Crystal, Symmetry, System, Method, Remark, Result, lab value
CoPt2NiSi4, "Pm, #6", "Al-on-Ni substitution (Al_Ni), 1 in every 4 substituted", PBEsol, -, D(E) averaged from about 0.4 eV below to about 0.4 eV above EF 0.279 states/eV per atom, -
Pt3CuAl4, "R3, #146", "Li-on-Cu substitution (Li_Cu), 1 in every 4 substituted", PBEsol, doubtful, D(E) averaged from about 0.4 eV below to about 0.4 eV above EF 0.220 states/eV per atom, -
C15 NbCr2, -, "neutral Nb-site vacancy (V_Nb), cell size N_atoms = 24", PBE, doubtful, D(E) averaged from about 0.4 eV below to about 0.4 eV above EF 0.945 states/eV per atom, -
LiPd4AgAl2, "R-3m, #166", "Cd-on-Al substitution (Cd_Al), 12.5% Cd doping", PBEsol, -, D(E) averaged from about 0.4 eV below to about 0.4 eV above EF 0.350 states/eV per atom, -
C15 HfZn2, -, "neutral Hf-site vacancy (V_Hf), cell size N_atoms = 24", PBEsol, "doubtful: the average over energy may be far from the value at the Fermi level itself, and can even change the other way", D(E) averaged from about 0.4 eV below to about 0.4 eV above EF 0.723 states/eV per atom, -
rock-salt HfC, "Fm-3m, #225", "Zr-on-Hf substitution (Zr_Hf), 1 in every 16 substituted", PBEsol, -, D(E) averaged from about 0.4 eV below to about 0.4 eV above EF 0.144 states/eV per atom, -
Ni4AgCuSn2, "R-3m, #166", -, PBE, -, D(E) averaged from about 0.4 eV below to about 0.4 eV above EF 0.576 states/eV per atom, -
Ta5NbN6, "Pm, #6", -, PBE, -, D(E) averaged from about 0.4 eV below to about 0.4 eV above EF 0.113 states/eV per atom, -
MgRuSn4, "I4/mcm, #140", "Zn-on-Mg substitution (Zn_Mg), 1 in every 4 substituted", PBE, doubtful, D(E) averaged from about 0.4 eV below to about 0.4 eV above EF 0.244 states/eV per atom, -
Sc9B3InSn2, "P-3m1, #164", -, r2SCAN, -, "D(E) averaged from about 0.4 eV below to about 0.4 eV above EF 0.368 states/eV per atom; energy of mixing ΔE_mix (reference states: Sc3BIn and Sc3BSn, both in space group Pm-3m) -7.021 meV/atom", -
VPtS2Se2, -, sheet, PBE, -, D(E) averaged from about 0.4 eV below to about 0.4 eV above EF 0.487 states/eV per atom; DOS spin polarization near EF 70.10 %; largest single-site spin moment (m_max) 1.188 μB, -
zinc-blende SnGe, -, "P-on-Ge substitution (P_Ge), 6.25% P doping", PBE, -, D(E) averaged from about 0.4 eV below to about 0.4 eV above EF 0.132 states/eV per atom, -
Ti2PBr, "P-6m2, #187", "S-on-Br substitution (S_Br), 11.1% S doping", PBE, "doubtful: the average over energy may be far from the value at the Fermi level itself, and can even change the other way", D(E) averaged from about 0.4 eV below to about 0.4 eV above EF 0.477 states/eV per atom, -
In2MnFeO6, "P-6m2, #187", "Sn-on-In substitution (Sn_In), 1 in every 6 substituted", PBE, not the ground state; doubtful, D(E) averaged from about 0.4 eV below to about 0.4 eV above EF 0.241 states/eV per atom; DOS spin polarization near EF -50.85 %, -
Ti2CN, R-3m, -, vdW-DF-cx, -, D(E) averaged from about 0.4 eV below to about 0.4 eV above EF 0.336 states/eV per atom, -
Si13C3, "Pm, #6", "neutral interstitial Si (Si_i), cell size N_atoms = 32", GFN1-xTB (tight binding), -, D(E) averaged from about 0.4 eV below to about 0.4 eV above EF 0.205 states/eV per atom, -
MnP-type PtSi, -, "neutral Si-on-Pt antisite (Si_Pt), cell size N_atoms = 32", SCAN, -, D(E) averaged from about 0.4 eV below to about 0.4 eV above EF 0.279 states/eV per atom, -
Si2CGe, "Pmn2_1, #31", "P-on-C substitution (P_C), 25% P doping", PBE+D3(BJ), -, D(E) averaged from about 0.4 eV below to about 0.4 eV above EF 0.112 states/eV per atom, -
D022 VPd3, I4/mmm, "W substituting for V, 20% W", PBEsol, -, D(E) averaged from about 0.4 eV below to about 0.4 eV above EF 0.823 states/eV per atom; DOS spin polarization near EF 22.36 %; net spin magnetization integrated over the cell 2.357 μB; largest single-site spin moment (m_max) 0.589 μB, -
Sb4As3Br3, P-1, "neutral Sb vacancy (site 2 of 2), 40-atom cell", rev-vdW-DF2, -, D(E) averaged from about 0.4 eV below to about 0.4 eV above EF 0.206 states/eV per atom, -
Ta5VN6, "P-6, #174", -, SCAN, -, D(E) averaged from about 0.4 eV below to about 0.4 eV above EF 0.155 states/eV per atom, -
NbMoS3Se, "P3m1, #156", -, LDA, -, D(E) averaged from about 0.4 eV below to about 0.4 eV above EF 0.384 states/eV per atom, -
B2 IrAl, -, "neutral Ir-site vacancy (V_Ir), cell size N_atoms = 32", PBEsol, doubtful, D(E) averaged from about 0.4 eV below to about 0.4 eV above EF 0.208 states/eV per atom, -
MgIn3, R-3m, -, PBE, -, D(E) averaged from about 0.4 eV below to about 0.4 eV above EF 0.428 states/eV per atom; largest normal-mode wavenumber at the simulation cell's Brillouin-zone center 153.6 1/cm, -
PTaC2, -, free-standing 2D crystal, optB88-vdW, -, D(E) averaged from about 0.4 eV below to about 0.4 eV above EF 0.298 states/eV per atom, -
Al4Zr2C5, "R-3m, #166", "Cd-on-Al substitution (Cd_Al) (site 2 of 2), 8.33% Cd doping", PBEsol, -, D(E) averaged from about 0.4 eV below to about 0.4 eV above EF 0.189 states/eV per atom, -
CuSn3O4, P4mm, "Li substituting for Cu, 1 in 4", LDA, -, D(E) averaged from about 0.4 eV below to about 0.4 eV above EF 0.196 states/eV per atom, -
Cu, -, -, r2SCAN, -, D(E) averaged from about 0.4 eV below to about 0.4 eV above EF 0.304 states/eV per atom; Hill shear modulus 57.26 GPa; Hill-averaged Young's modulus 153.8 GPa; C11 200.2 GPa; C12 144.5 GPa; C44 92.44 GPa, "shear modulus = 46 GPa (298 K, annealed), Young's modulus = 125 GPa (annealed), C11 = 168.4 GPa (single crystal, 300 K), C12 = 122.5 GPa (fcc), C44 = 75.4 GPa (at room temperature, by averaging published measurements, on single crystals)"
LiTi2O4, "Imm2, #44", "H-on-O substitution (H_O) (site 3 of 4), 1 in every 20 substituted", r2SCAN, -, D(E) averaged from about 0.4 eV below to about 0.4 eV above EF 0.238 states/eV per atom, -
TaWSe4, "P-6m2, #187", "As-on-Se substitution (As_Se) (next to 3 W), 2.78% As doping, +0.5% biaxial strain in the (0001) plane", PBEsol, "doubtful: the cells may differ in a second way, such as a distortion that only some of them made, so their differences needn't come from the stated change", D(E) averaged from about 0.4 eV below to about 0.4 eV above EF 0.399 states/eV per atom, -
C40 NbGe2, -, -, LDA, -, D(E) averaged from about 0.4 eV below to about 0.4 eV above EF 0.372 states/eV per atom, -
Sn5Ge11, "Pmm2, #25", "neutral Sn-site vacancy (V_Sn) (site 2 of 3), cell size N_atoms = 32", PBEsol, -, D(E) averaged from about 0.4 eV below to about 0.4 eV above EF 0.250 states/eV per atom, -